First-principles data

Crystal, Space group, Method, Mean atomic volume [A^3/atom], experiment
molybdenum cobalt boride (MoCoB), Pnma, PET-MAD-S 1.6 (machine-learned potential), 10.1, volume 10.26 Å³/atom (diffraction)